Simulation summary

r2SCAN+rVV10 gives WMo7Ir5Pt3 intermetallic (Pm, No. 6) a volume of 15 Å³/atom.

SevenNet-0 (machine-learned potential) predicts that Sn2Zn2Se3Te (P4/mmm) has a volume of 25 Å³/atom.

MACE-MPA-0 (machine-learned potential) gives calcium tin oxide (Ca2SnO4) (Pbam, No. 55) a volume of 14 Å³/atom. When it is measured, the volume is 13.02 Å³/atom (diffraction).

PET-OMat-S (machine-learned potential) gives Al2PBi (P3m1) a volume of 27 Å³/atom.

PBE+rVV10L predicts that Se2 Te2 Ti1 W1 (P3m1, No. 156) has a volume of 24 Å³/atom.

PET-OMat-S (machine-learned potential) gives silver bismuth oxide (AgBiO2) (C2/m, No. 12) ([001] axis strained uniaxially by +1.2%) a volume of 19 Å³/atom.

PET-OMat-S (machine-learned potential) gives Nb7Co6 intermetallic (R-3m, No. 166) (+0.75% (0001) biaxial strain) a volume of 15 Å³/atom.

rev-vdW-DF2 gives Mo1 Se1 Te1 (P-6m2, No. 187) (+2% (0001) biaxial strain) a volume of 23 Å³/atom.

rev-vdW-DF2 predicts that TaRuN2 (P-6) has a volume of 11 Å³/atom.

PBE gives LaGa2 (P6/mmm) a volume of 24 Å³/atom. As measured, it has a volume of 23.72 Å³/atom (293 K, diffraction).

MS2 gives gamma-TiCu (P4/nmm) a volume of 14 Å³/atom. As measured, TiCu (P4/nmm) has a volume of 14.22 Å³/atom (diffraction).

PET-OMat-S (machine-learned potential) predicts that Zr2CSn MAX phase (P63/mmc, No. 194) (-0.75% (0001) biaxial strain) has a volume of 18 Å³/atom.

PBEsol predicts that TiSb (Fm-3m) has a volume of 21 Å³/atom. In the lab, TiSb (P63/mmc) shows a volume of 22.91 Å³/atom (diffraction).

PBEsol predicts that Ga4PAs2Sb (Pm) has a volume of 23 Å³/atom.

PBEsol predicts that MnCoNi2 (Pmmm) (-1% uniaxial strain along [001]) has a volume of 11 Å³/atom.

PBE predicts that LuTaO4 (P-4m2) (at 4 GPa) has a volume of 11 Å³/atom. In the lab, LuTaO4 (P2/c) at ambient pressure shows a volume of 11.92 Å³/atom (diffraction).

SevenNet-0 (machine-learned potential) gives indium gallium aluminum nitride (InGaAl2N4) (P3m1, No. 156) (-1% (11-20) biaxial strain) a volume of 12 Å³/atom.

PBEsol predicts that yttrium scandium aluminum nitride (YScAlN3) (Amm2, No. 38) (at 8 gigapascals) has a volume of 11 Å³/atom.

SevenNet-l3i5 (machine-learned potential) predicts that C1 Mo1 N1 Nb1 (P3m1, No. 156) ([1-100] axis strained uniaxially by +1%) has a volume of 11 Å³/atom.

rev-vdW-DF2 predicts that SbB2N3 (Fmm2) has a volume of 11 Å³/atom.

PET-OMat-S (machine-learned potential) gives Fe2PdCo intermetallic (P3m1, No. 156) a volume of 13 Å³/atom.

PET-OMAD-S+D3(BJ) (machine-learned potential) predicts that ordered ZnS0.5Se0.5 (R3m, No. 160) ([1-100] axis strained uniaxially by +0.75%) has a volume of 20 Å³/atom.

r2SCAN gives As2 B5 N1 P2 (R3m, No. 160) a volume of 11 Å³/atom.

PBE gives BaSrZrTiO6 (F-43m) (+2% biaxial strain in the (001) plane) a volume of 14 Å³/atom.